Mn3FeSnSb3 (C2/c); r2SCAN; V/N: 20.8 Å^3/atom
Li2ZnAl2S5 (P2_1); r2SCANh; V/N: 19.7 Å^3/atom
La2LuCl9 (P63/m); HSE06; V/N: 25.8 Å^3/atom
Pb3Mn2Ru2O12 (P-4m2); r2SCAN+rVV10; V/N: 11.8 Å^3/atom
CaEu2O3 (C2/c); r2SCAN; V/N: 15.4 Å^3/atom
KCr3Se3S2 (P2_1/m); PBE; V/N: 20.9 Å^3/atom
Cs2NiGeBr6 (P-3m1); r2SCAN; V/N: 33.4 Å^3/atom
Cs2CeCl6 (P-3m1); r2SCAN; V/N: 33.3 Å^3/atom; vs experiment: volume 32.48 Å³/atom (diffraction)
TaNb2Os4Ir (P2/m); r2SCAN; V/N: 15.6 Å^3/atom
PdClF (Pmn2_1); r2SCAN; V/N: 17.2 Å^3/atom
MnTiF7 (C2/c); r2SCAN+U; V/N: 14.5 Å^3/atom
Ag3AsS3 (R3c); PBE; V/N: 22.9 Å^3/atom; vs experiment: volume 20.83 Å³/atom (35 K, diffraction)
CaCoC (P4_2/mmc); r2SCAN; V/N: 16.4 Å^3/atom
K2RuCuAs2 (P-4m2); r2SCAN; V/N: 22.9 Å^3/atom
La4Mn2P2O5 (P-4m2); r2SCAN; V/N: 18.4 Å^3/atom
NaCd2 (I4/mmm); r2SCAN; V/N: 23.2 Å^3/atom
Tm5Ag12In3 (R-3m); PBE; V/N: 20.7 Å^3/atom
Cs2MgPdBr6 (Fm-3m); r2SCAN; V/N: 31.1 Å^3/atom
Cs3Co2O5 (P2_1); r2SCAN+U; V/N: 20.2 Å^3/atom
AcCuGe (P6_3/mmc); r2SCAN; V/N: 24.0 Å^3/atom
Mg3MnO4 (Pm-3m); r2SCAN+rVV10; V/N: 9.7 Å^3/atom
CuZn2GaPo4 (Pmn2_1); r2SCAN; V/N: 31.1 Å^3/atom
MAX-phase Zr2InN; r2SCAN; V/N: 17.5 Å^3/atom
Li3Ni4MnO8 (I4/mmm); r2SCAN; V/N: 8.4 Å^3/atom